| formula | space group | system | method | remark | result | experiment |
|---|---|---|---|---|---|---|
| NaSbSeTe | No. 160 | - | DFT-PBEsol | - | calculated smallest direct gap 1.215 eV | - |
| LiCu₃O₈ | No. 38 | - | MACE-MPA-0 (machine-learned potential) | without LO-TO splitting | highest zone-center phonon frequency 777 cm⁻¹ | - |
| ordered BaS₀.₅Te₀.₅ | No. 166 | +1.5% biaxial strain parallel to (0001), zero out-of-plane strain | PBEsol+D3 | - | energy relative to the unstrained cell 4.024 meV/atom; mean in-plane stress, positive in tension 1.238 GPa | - |
| WSTe | No. 164 | - | GW (G0W0 from PBE) | - | calculated band gap 0.73 eV | - |
| GeSi₂ | No. 119 | - | DFT-PBEsol | - | calculated smallest direct gap 0.504 eV | - |
| SrZn₂Si₂ | No. 44 | - | PBEsol+D3 | - | density of states within about 0.2 eV of the Fermi level 0.250 states/eV per atom | - |
| ReMoWS₉ | No. 156 | - | DFT-PBE | - | volume 27.0 Å³ per atom | - |
| Li2BiSbO6 | R3 | -1.6% biaxial strain in the (0001) plane | DFT (LDA) | - | mean electron effective mass 0.46 electron masses | - |
| ordered Cd₀.₅Zn₀.₅Se | No. 160 | - | Stillinger-Weber (force field) | - | volume 25.1 Å³ per atom | - |
| ScInN2 | P4/mmm | +1.5% uniaxial strain along [001], other dimensions held | GW (G0W0 from LDA) | - | calculated band gap 1.24 eV | - |
| β-Si₃N₄ | No. 176 | - | DFT (r2SCAN) | without LO-TO splitting | highest zone-center phonon frequency 1069 cm⁻¹ | highest zone-centre phonon = 1047 cm⁻¹ (Raman) |
| Ge₂BiSbTe₅ | No. 1 | P1 configuration, 56% heteroatomic pairs | revPBE | doubtful: it includes the strain energy of another functional's geometry | energy relative to the Cm order -4.925 meV/atom | - |
| MoN | No. 194 | - | DFT-PBEsol | - | elastic constant C33 812.1 GPa; elastic constant C44 241.1 GPa | - |
| Ta₃W₂C₅ | No. 12 | - | PET-OMat-S (machine-learned potential) | - | shear modulus (Hill average) 182.9 GPa; Young's modulus (Hill average) 460.4 GPa; Poisson's ratio (Hill average) 0.259; longitudinal speed of sound in a polycrystal 6.181 km/s; transverse speed of sound in a polycrystal 3.526 km/s; elastic Debye temperature 525.2 K | - |
| VSbS₃ | No. 156 | - | DFT-PBE | doubtful: it includes the strain energy of another functional's geometry | formation energy -0.43 eV per atom | - |
| half-Heusler IrMnSb | F-43m | - | rSCAN | - | net magnetic moment 1.09 μB per atom | saturation moment per atom = 1.27 μB (C1_b half-Heusler) |
| Pb2ZrSnO6 | Pmm2 | - | revPBE | - | calculated smallest direct gap 1.774 eV | - |
| Pb3Ti2SiO9 | P4/mmm | - | DFT-PBEsol | - | mean electron effective mass 0.62 electron masses | - |
| hexagonal La₂O₂S | - | +1.5% biaxial strain parallel to (0001), zero out-of-plane strain | RPBE | without LO-TO splitting | highest zone-center phonon frequency 390 cm⁻¹ | - |
| WC-type TaC | - | - | DFT (LDA) | - | volume 11.1 Å³ per atom | TaC (Fm-3m): volume = 11.04 Å³/atom (diffraction) |
| FeB-type MnB | No. 62 | ISPIN = 1 | DFT-PBE | - | volume 8.0 Å³ per atom | MnB (Pnma): volume = 8.58 Å³/atom (diffraction) |
| Ni3Sn3Sb | Cm | +1.5% biaxial strain in the (100) plane | DFT (r2SCAN) | - | density of states within about 0.2 eV of the Fermi level 0.424 states/eV per atom | - |
| Sr₂BiTaO₆ | No. 25 | lattice fixed to that of Ba₂BiTaO₆ | hybrid DFT (HSE06) | - | calculated band gap 2.78 eV | - |
| Cd₂HgS₃ | No. 156 | - | DFT (LDA) | without LO-TO splitting | highest zone-center phonon frequency 299 cm⁻¹ | - |